Computed values

Calculations on ordered Mg₀.₅Cd₀.₂₅Zn₀.₂₅O (R-3m) (+1% uniaxial strain along [0001]) with r2SCAN yield a calculated smallest direct gap of 2.338 eV.
With TPSS, we obtain for ordered PtSi₀.₇₅Ge₁.₂₅ (P-43m) a density of states within about 0.4 eV of the Fermi level of 0.376 states/eV per atom.
With r2SCAN-L, we obtain for GaAl₂As₃ (P6₃mc) a volume of 22.9 Å³ per atom.
Calculations on Rb₄Li₂BiSb (Amm2) (+3% uniaxial strain along [001]) with GW (G0W0 from r2SCAN) yield a calculated smallest direct gap of 1.518 eV.
With BEEF-vdW, we obtain for ordered In₀.₅Ga₀.₅BP₂ (Amm2) a calculated band gap of 0.20 eV.
With LDA, we obtain for CaZnAsN (P4/nmm) a density of states within about 0.2 eV of the Fermi level of 0.242 states/eV per atom.
Calculations on SrPb₂Bi (P4/mmm) (+1.6% biaxial strain in the (110) plane) with sX-LDA (remark: doubtful) yield a density of states within about 0.2 eV of the Fermi level of 0.510 states/eV per atom.
With rev-vdW-DF2, we obtain for W₄Rh (I4/mmm) a volume of 15.6 Å³ per atom.
Calculations on LaYPt₂ (Amm2) (-0.8% biaxial strain in the (001) plane) with r2SCAN yield a volume of 23.5 Å³ per atom.
With r2SCAN, we obtain for La₃AsS₂ (Immm) (remark: without LO-TO splitting) a top optical phonon of 237 cm⁻¹.
Calculations on Fe₇Pd (R-3m) with SCAN+rVV10 yield a density of states within about 0.2 eV of the Fermi level of 0.493 states/eV per atom, a spin polarisation near the Fermi level of -49.41 % and a largest spin moment on one atom of 2.963 μB.
Calculations on NbPt (P4/nmm) with LDA yield a density of states within about 0.2 eV of the Fermi level of 0.626 states/eV per atom and a mean Fermi velocity of 4.909 10⁵ m/s.
With LDA, we obtain for ZnGeN2 (R-3m) a volume of 9.4 Å³ per atom. Experiment gives ZnGeN2 (Pna21) a volume of 11.40 Å³/atom (diffraction).
Calculations on TiTa2Mo5 (I4/mmm) with HSE06 yield a calculated band gap of 0.00 eV.
Calculations on CsRbSbF₅ (Amm2) with PBEsol (remark: without LO-TO splitting) yield a top optical phonon of 521 cm⁻¹.
Calculations on Ti₈Mo₂NiPt (I4/mmm) with HSE06 yield a density of states within about 0.4 eV of the Fermi level of 1.000 states/eV per atom.
Calculations on LaCuO₂ (P6₃/mmc) (+1% biaxial strain in the (0001) plane, other dimensions held) with PBE0 yield a calculated smallest direct gap of 4.701 eV.
Calculations on HfAs (R3m) with LDA (remark: doubtful) yield a mean Fermi velocity of 3.704 10⁵ m/s.
Calculations on Sc₆NiRu₂Ir₃ (C2/m) (+3% uniaxial strain along [010], other dimensions held) with HSE06 yield a calculated band gap of 0.00 eV.
Calculations on BaMg₂AgGa (I4mm) with HSE06 yield a calculated band gap of 0.00 eV.
With r2SCAN+D4, we obtain for sphalerite-type CdTe (+1.5% uniaxial strain along [110]) a calculated smallest direct gap of 1.153 eV. As measured, unstrained CdTe (F-43m) has a band gap of 1.5 eV (bulk).
Calculations on orthorhombic tridymite (SiO₂) (C222₁) with HSE06 yield a calculated smallest direct gap of 7.430 eV. When SiO2 (P42/mnm) is measured, the optical gap is 8.75 eV (single crystal, 290 K, optical absorption threshold).
With HSE06, we obtain for MgCuP (P6₃mc) a calculated smallest direct gap of 1.245 eV and a hole mass (harmonic mean over directions) of 0.281 m_e.
With LDA, we obtain for Zr₆GaSb (Pm-3) an energy of formation of -0.41 eV per atom.
Calculations on Nb₂W₃Mo₄ (P-3m1) (-1% biaxial strain in the (0001) plane) with PET-MAD-S 1.6 (machine-learned potential) yield a volume of 16.1 Å³ per atom.
Calculations on ordered In₀.₄Ga₀.₄Al₀.₂As (Imm2) with r2SCAN (remark: without LO-TO splitting) yield a top optical phonon of 356 cm⁻¹.
With PBEsol, we obtain for ordered AuAlSe₁.₅Te₀.₅ (C2) (at 6 GPa) a lowest optical phonon at the zone centre (negative if imaginary) of 44.65 cm⁻¹.
Calculations on Ca₂N₂F (C2/c) (+1% biaxial strain in the (001) plane) with PET-OMat-S (machine-learned potential) (remark: without LO-TO splitting) yield a top optical phonon of 1205 cm⁻¹.
Calculations on RhCoPd2As2 (P-4m2) with PET-OMat-S (machine-learned potential) yield a shear modulus (Hill average) of 26.70 GPa, a Young's modulus (Hill average) of 75.78 GPa, an elastic constant C11 of 194.4 GPa, an elastic constant C12 of 125.7 GPa, an elastic constant C13 of 126.9 GPa and an elastic constant C33 of 279.8 GPa.
Calculations on Ca₆ZrSe₈ (Fm-3m) (at 4 GPa) with PET-OMat-S+D3(BJ) (machine-learned potential) yield a volume of 24.5 Å³ per atom.
Calculations on Mg₂W₃O₈ (P6₃mc) with PBEsol (remark: doubtful: the cells may differ in a second way, such as a distortion that only some of them made, so their differences needn't come from the stated change) yield an energy of formation of -2.26 eV per atom.
Calculations on CuAgB2S4 (I-4) (+2.4% biaxial strain in the (100) plane) with HSE06+BSE yield a refractive index at 589 nm with excitons of 2.885.